Computed values

According to GW (G0W0 from LDA), Ca2MgTe3 (P-3m1, No. 164) has a calculated band gap of 2.76 eV. According to B3LYP, IInO6Ra (P312, No. 149) has a calculated band gap of 3.99 eV. At the AM05 level, NbPt3 (Pm-3m, No. 221) (on the lattice of NbRh3) shows a calculated band gap of 0.00 eV. Measurements on Ga4HfV2 (I4/mmm) find a band gap of 0 eV (a metal, no gap). At the PBEsol level, Ga4HfV2 (I4/mmm, No. 139) shows a calculated band gap of 0.00 eV.